B4N3Sb (Pmm2) / PBE+D3(BJ) / mean atomic volume 13.3 A^3/atom
BaSrTiRuO6 (P4mm), -2.25% biaxial strain in the (110) plane / vdW-DF2 (remark: doubtful) / spin polarization near E_F 10.18 % / maximum spin magnetic moment on a single atom 0.309 μ_B
Cu2CoSiS4 (I-42m), +1.6% biaxial strain in the (001) plane, other dimensions held / DFT-PBEsol / density of states N(E) averaged over approximately E_F ± 0.4 eV 0.429 states/eV per atom / maximum spin magnetic moment on a single atom 1.942 μ_B / strain energy 4.299 meV atom⁻¹
Cd2ZnTe3 (I-4m2) / SevenNet-l3i5 (machine-learned potential) / modulus of rigidity (Hill average) 14.08 GPa / modulus of elasticity (Hill average) 37.55 GPa / C11 60.64 GPa / C12 19.75 GPa / C13 32.24 GPa / C33 49.18 GPa
BiFeO3 (R3m) / PET-OMat-S (machine-learned potential) / mean atomic volume 13.5 A^3/atom; vs expt.: BiFeO3 (R3c): volume 12.36 Å³/atom (296 K, diffraction)
MnGa2SiO6 (P-6m2) / DFT-PBE / density of states N(E) averaged over approximately E_F ± 0.2 eV 0.134 states/eV per atom / spin polarization near E_F 3.03 % / maximum spin magnetic moment on a single atom 4.329 μ_B
Y3Sc3FeSb2 (Amm2) / DFT (r2SCAN) / mean atomic volume 24.4 A^3/atom
HfTi2RuO8 (Pm) / DFT (r2SCAN) / net magnetic moment μ 0.17 Bohr magnetons per atom
W (Im-3m) / DFT (r2SCAN) / mean atomic volume 15.9 A^3/atom; vs expt.: volume 15.85 Å³/atom (diffraction)
Pb2HfZrO6 (R3m), +2.4% biaxial strain in the (11-20) plane, other dimensions held / DFT-PBE / mean nearest-neighbour (NN) spacing 2.131 Å / minimum distance from Zr to its nearest neighbors 2.058 Å / first-shell Zr bond distance (max.) 2.292 Å
Ir2ZnB2 (I4/mmm), -1.2% biaxial strain in the (001) plane / PET-OMAD-S+D3(BJ) (machine-learned potential) (remark: without LO-TO splitting) / ω_max(Γ) 727 cm^-1
InGa2As3 (Imm2), at 2 GPa / DFT-PBEsol / unit-cell edge length a 4.057 Å / b 12.18 Å / lattice parameter c 5.751 Å / ρ_calc 5.601 g/cm³ / mean nearest-neighbour (NN) spacing 2.453 Å / minimum distance from Ga to its nearest neighbors 2.425 Å
Li2TaNbO6 (R-3), +2% biaxial strain in the (0001) plane, other dimensions held / HSE06@PBE / theoretical energy band gap 4.69 eV
Pt2GeSi (Pmc21), +2% biaxial strain in the (001) plane / DFT-PBEsol / density of states N(E) averaged over approximately E_F ± 0.2 eV 0.256 states/eV per atom / strain energy 9.697 meV atom⁻¹ / half-trace of the in-plane stress tensor (compression negative) 4.845 GPa
Na2TaNbO6 (P4/mmm) / MACE-MPA-0 (machine-learned potential) / modulus of rigidity (Hill average) 99.60 GPa / modulus of elasticity (Hill average) 252.8 GPa / C11 392.0 GPa / C12 77.93 GPa / C13 77.12 GPa / C33 395.4 GPa
TaNb2P3 (C2) / BLYP / heat of formation -0.86 eV/atom
calcite-type InBO3 (R-3c) / PET-MAD-S 1.6 (machine-learned potential) / mean atomic volume 10.5 A^3/atom; vs expt.: volume 10.36 Å³/atom (296 K, diffraction)
ZrSiGe2 (R3m) / PET-OMat-S (machine-learned potential) / heat of formation 0.25 eV/atom
TaSiC2 (P3m1), P3m1 order with 38% unlike pairs / DFT-PBEsol / heat of formation 0.06 eV/atom
PdZnAl (F-43m) / DFT-PBEsol / ρ_calc 6.545 g/cm³ / mean nearest-neighbour (NN) spacing 2.540 Å / unit-cell edge length a 5.865 Å / average nearest-neighbor distance at the 8-coordinate Pd site 2.540 Å
W4MoN5 (P-6m2) / DFT-PBEsol / mean atomic volume 10.1 A^3/atom
ZrO2 (Pca21), -2.4% uniaxial strain along [100] / rigid-ion Morse (force field) / mean atomic volume 11.3 A^3/atom; vs expt.: unstrained ZrO2 (Pca21): volume 11.28 Å³/atom (diffraction)
Li2Be2AsSb (P-6m2) / PET-MAD-S 1.6 (machine-learned potential) (remark: without LO-TO splitting) / ω_max(Γ) 634 cm^-1
Sc4AlN5 (R-3m) / DFT-PBE / theoretical smallest valence-to-conduction band gap at the same k-point 1.329 eV
PbS (P63mc) / DFT-PBE / mean atomic volume 32.9 A^3/atom; vs expt.: PbS (Fm-3m): volume 26.06 Å³/atom (250 K, diffraction)
Pb7S6Se (C2/m), -1% uniaxial strain along [001] / DFT-PBEsol / mean atomic volume 26.0 A^3/atom
HgBe2S3 (P63mc) / RPBE / mean atomic volume 18.3 A^3/atom
Fe3Pt2Ni5 (C2/m), +1.5% biaxial strain in the (001) plane / EAM (force field) / strain energy 2.211 meV atom⁻¹ / half-trace of the in-plane stress tensor (compression negative) 1.909 GPa
Mg5S4Te (I-4m2) / PET-OMat-S (machine-learned potential) / softest optical mode frequency at q = 0 (negative if unstable) 49.17 cm^-1
NbO2 (C2/m), -1.2% biaxial strain in the (100) plane / DFT (r2SCAN) / density of states N(E) averaged over approximately E_F ± 0.4 eV 0.262 states/eV per atom / strain energy 3.468 meV atom⁻¹ / half-trace of the in-plane stress tensor (compression negative) -3.030 GPa
Hf2ZrTi2N5 (Imm2), +2% biaxial strain in the (001) plane / DFT-PBEsol / first-shell Hf bond distance (max.) 2.253 Å / perpendicular strain ε_⊥ along the (001) normal -1.341 %
Ba2MnF6 (Cmce) / PBE+U / heat of formation -3.76 eV/atom